Simulation summary

We ran HSE06+D3 on GaPSe4 (space group P-42c) and found that its lattice constant a is 6.091 Å, its c lattice constant is 9.305 Å, its mass per unit volume is 4.007 g/cm³, its mean nearest-neighbour distance is 2.251 Å, its shortest Se–neighbor distance in the first coordination shell is 2.219 Å and its d_max from Se to its first coordination shell is 2.409 Å.

We ran DFT-PBEsol on LaY2Si6 (space group R-3m, No. 166) and found that its lattice constant a is 7.075 Å, its c lattice constant is 12.10 Å, its mass per unit volume is 4.608 g/cm³ and its mean nearest-neighbour distance is 2.597 Å.

When SnO (space group P213, No. 198) is calculated with DFT-r2SCAN, the lattice constant a is 5.258 Å, the mass per unit volume is 6.154 g/cm³ and the mean nearest-neighbour distance is 2.150 Å. Experimentally, SnO (tetragonal, P4/nmm) has a density of 6.45 g/cm³ (298 K).

We ran DFT-r2SCAN on Zn4SeS3F4 (space group P1) and found that its lattice constant a is 5.950 Å, its cell parameter along the b axis is 6.260 Å, its c lattice constant is 6.546 Å, its mass per unit volume is 3.535 g/cm³ and its mean nearest-neighbour distance is 2.012 Å.

When HfZr3Pt2 (space group P4mm) is calculated with DFT-r2SCAN, the lattice constant a is 3.350 Å, the c lattice constant is 10.57 Å, the mass per unit volume is 11.79 g/cm³ and the mean nearest-neighbour distance is 2.881 Å.

When ordered ZnS0.5Te0.5 (space group R3m, No. 160) is calculated with DFT-r2SCAN, the lattice constant a is 4.074 Å, the c lattice constant is 19.97 Å, the mass per unit volume is 5.039 g/cm³, the mean nearest-neighbour distance is 2.414 Å, the shortest Zn–neighbor distance in the first coordination shell is 2.321 Å and the d_max from Zn to its first coordination shell is 2.638 Å.

We ran DFT-r2SCAN on BaCaN4 (space group C2) (-2% biaxial strain in the (001) plane) and found that its lattice constant a is 6.540 Å, its cell parameter along the b axis is 4.090 Å, its c lattice constant is 7.023 Å, its mass per unit volume is 4.248 g/cm³, its mean nearest-neighbour distance is 1.637 Å and its shortest Ca–neighbor distance in the first coordination shell is 2.324 Å.

When CuCd2InS4 (space group I-42m, No. 121) is calculated with DFT-HSE06, the lattice constant a is 5.710 Å, the c lattice constant is 11.52 Å, the mass per unit volume is 4.700 g/cm³ and the mean nearest-neighbour distance is 2.422 Å.

When CNH6F (space group R3m, No. 160) is calculated with HSE06+D3, the lattice constant a is 4.368 Å, the mass per unit volume is 1.154 g/cm³, the mean nearest-neighbour distance is 1.126 Å, the shortest F–neighbor distance in the first coordination shell is 1.594 Å and the d_max from F to its first coordination shell is 1.594 Å.

We ran DFT-r2SCAN on CrB-type YGe and found that its lattice constant a is 4.280 Å, its cell parameter along the b axis is 10.73 Å, its c lattice constant is 3.958 Å, its mass per unit volume is 5.900 g/cm³ and its mean nearest-neighbour distance is 2.829 Å. Experimentally, it has a = 4.262, b = 10.694, c = 3.941 Å (powder, diffraction, on the paper's own axes).

We ran DFT-HSE06 on Ca2SnO4 (space group Pbam, No. 55) (+1.5% (001) biaxial strain) and found that its lattice constant a is 5.823 Å, its cell parameter along the b axis is 9.887 Å, its c lattice constant is 3.235 Å, its mass per unit volume is 4.687 g/cm³, its mean nearest-neighbour distance is 2.161 Å and its shortest Ca–neighbor distance in the first coordination shell is 2.366 Å. In experiments on Ca2SnO4 (orthorhombic Pb2PtO4-type, Pbam), a = 5.75, b = 9.699, c = 3.266 Å (powder XRD, on the paper's own axes).

We ran DFT-r2SCAN on Ti2HgI2Br2 (space group C2/m, No. 12) and found that its lattice constant a is 19.14 Å, its cell parameter along the b axis is 3.598 Å, its c lattice constant is 6.352 Å, its mass per unit volume is 5.423 g/cm³, its mean nearest-neighbour distance is 2.826 Å and its conventional unit-cell parameter β is 96.45 deg.

When SiGe (space group P-3m1) (+0.75% biaxial strain in the (0001) plane) is calculated with DFT-HSE06, the lattice constant a is 3.936 Å, the c lattice constant is 6.441 Å, the mass per unit volume is 3.870 g/cm³, the mean nearest-neighbour distance is 2.404 Å, the shortest Ge–neighbor distance in the first coordination shell is 2.416 Å and the d_max from Ge to its first coordination shell is 2.431 Å.

When BiInO3 (space group R3c) is calculated with DFT-PBEsol, the lattice constant a is 5.837 Å, the c lattice constant is 14.58 Å, the mass per unit volume is 8.613 g/cm³, the mean nearest-neighbour distance is 2.162 Å and the average distance between Bi and its 6 nearest neighbours is 2.389 Å.

We ran DFT-r2SCAN on TiCu4ZnAl2 (space group P4/mmm, No. 123) and found that its lattice constant a is 4.030 Å, its c lattice constant is 6.476 Å, its mass per unit volume is 6.654 g/cm³ and its mean nearest-neighbour distance is 2.565 Å.

When Gd3GaC (space group Pm-3m) is calculated with DFT-PBEsol, the lattice constant a is 4.841 Å, the mass per unit volume is 8.101 g/cm³, the mean nearest-neighbour distance is 2.621 Å and the average distance between C and its 6 nearest neighbours is 2.421 Å.

When NaAg2BiBr6 (space group R3, No. 146) is calculated with DFT-r2SCAN, the lattice constant a is 7.269 Å, the c lattice constant is 19.78 Å, the mass per unit volume is 5.101 g/cm³, the mean nearest-neighbour distance is 2.835 Å and the average distance between Br and its 4 nearest neighbours is 2.916 Å.

We ran r²SCAN+D3(BJ) on beta-SeO2 (-0.8% (001) biaxial strain) and found that its lattice constant a is 5.048 Å, its cell parameter along the b axis is 4.464 Å, its c lattice constant is 7.482 Å, its mass per unit volume is 4.372 g/cm³, its mean nearest-neighbour distance is 1.684 Å and its shortest O–neighbor distance in the first coordination shell is 1.624 Å. In experiments on unstrained SeO2 (selenolite, tetragonal, P42/mbc), the density is 4.161 g/cm³ (299 K, X-ray diffraction).

We ran DFT-r2SCAN on NaBiSSe (space group R3m, No. 160) and found that its lattice constant a is 4.118 Å, its c lattice constant is 20.67 Å, its mass per unit volume is 5.627 g/cm³ and its mean nearest-neighbour distance is 2.894 Å.

We ran DFT-r2SCAN on Cs2OsO2F4 (space group C2/m, No. 12) and found that its lattice constant a is 10.68 Å, its cell parameter along the b axis is 6.365 Å, its c lattice constant is 4.986 Å, its mass per unit volume is 5.530 g/cm³, its mean nearest-neighbour distance is 2.158 Å and its conventional unit-cell parameter β is 90.46 deg.

When MnNi5 (space group P4/mmm, No. 123) is calculated with DFT-r2SCAN (remark: not the ground state), the lattice constant a is 2.541 Å, the c lattice constant is 10.29 Å, the mass per unit volume is 8.709 g/cm³ and the mean nearest-neighbour distance is 2.467 Å.

When InAl3P2As2 (space group R3m, No. 160) is calculated with DFT-r2SCAN, the lattice constant a is 4.019 Å, the c lattice constant is 39.38 Å, the mass per unit volume is 3.685 g/cm³, the mean nearest-neighbour distance is 2.415 Å, the shortest P–neighbor distance in the first coordination shell is 2.355 Å and the d_max from P to its first coordination shell is 2.507 Å.

We ran DFT-r2SCAN on Ga3AlN2P2 (space group Cm, No. 8) (under uniaxial strain of +0.75% in the [010] direction) and found that its lattice constant a is 12.83 Å, its cell parameter along the b axis is 3.530 Å, its c lattice constant is 6.063 Å, its mass per unit volume is 4.429 g/cm³, its mean nearest-neighbour distance is 2.061 Å and its shortest Ga–neighbor distance in the first coordination shell is 1.970 Å.

We ran DFT-r2SCAN on Y4ScAl5 (space group P4/mmm, No. 123) and found that its lattice constant a is 3.545 Å, its c lattice constant is 17.92 Å, its mass per unit volume is 3.947 g/cm³ and its mean nearest-neighbour distance is 3.059 Å.

When RuRh3 (space group P-6m2, No. 187) is calculated with DFT-PBEsol, the lattice constant a is 2.689 Å, the c lattice constant is 8.615 Å, the mass per unit volume is 12.61 g/cm³ and the mean nearest-neighbour distance is 2.639 Å.

We ran DFT-HSE06 on La2GeMoO8 (space group I-4) and found that its lattice constant a is 5.282 Å, its c lattice constant is 11.70 Å, its mass per unit volume is 5.847 g/cm³, its mean nearest-neighbour distance is 1.892 Å and its average distance between La and its 8 nearest neighbours is 2.510 Å.

When SrH2PbO2Br2 (space group Cm, No. 8) is calculated with DFT-HSE06, the lattice constant a is 11.62 Å, the cell parameter along the b axis is 4.090 Å, the c lattice constant is 7.545 Å, the mass per unit volume is 5.082 g/cm³, the mean nearest-neighbour distance is 1.799 Å and the conventional unit-cell parameter β is 117.1 deg.

When LaNiCuGa (space group R3m, No. 160) is calculated with DFT-r2SCAN, the lattice constant a is 4.219 Å, the c lattice constant is 14.73 Å, the mass per unit volume is 7.259 g/cm³ and the mean nearest-neighbour distance is 2.550 Å.

We ran DFT-r2SCAN on RuNiAgAl2 (space group I4mm, No. 107) (+1.5% (001) biaxial strain) and found that its lattice constant a is 3.030 Å, its c lattice constant is 15.01 Å, its mass per unit volume is 7.753 g/cm³, its mean nearest-neighbour distance is 2.556 Å, its shortest Ru–neighbor distance in the first coordination shell is 2.528 Å and its d_max from Ru to its first coordination shell is 3.066 Å.

We ran HSE06+D3 on PF5 (space group P63/mmc, No. 194) (under 1 GPa) and found that its lattice constant a is 5.420 Å, its c lattice constant is 5.987 Å, its mass per unit volume is 2.747 g/cm³, its mean nearest-neighbour distance is 1.551 Å, its shortest F–neighbor distance in the first coordination shell is 1.533 Å and its d_max from F to its first coordination shell is 1.587 Å. As measured, PF5 (hexagonal, P63/mmc) at ambient pressure has a = 5.563, c = 6.176 Å (frozen solid).

When Ta4Nb4MnFe (space group Cmmm) (+1.6% uniaxial strain along [010]) is calculated with DFT-r2SCAN, the lattice constant a is 4.470 Å, the cell parameter along the b axis is 16.50 Å, the c lattice constant is 4.472 Å, the mass per unit volume is 12.14 g/cm³, the mean nearest-neighbour distance is 2.739 Å and the shortest Fe–neighbor distance in the first coordination shell is 2.699 Å.

We ran DFT-r2SCAN on Ga2Al2P3Sb (space group P3m1, No. 156) and found that its lattice constant a is 3.970 Å, its c lattice constant is 13.12 Å, its mass per unit volume is 3.784 g/cm³ and its mean nearest-neighbour distance is 2.401 Å.